First-principles data

Formula; Symmetry; Theory; Result; experimental value
C4H6N4O3S2; P-1, no. 2; PET-MAD-S 1.6+D3(BJ) (machine-learned potential); volume 11 Å³/atom; volume 10.81 Å³/atom (100 K, diffraction)
Zr6C; P-31m, no. 162; HSE06; bulk modulus 107 GPa; -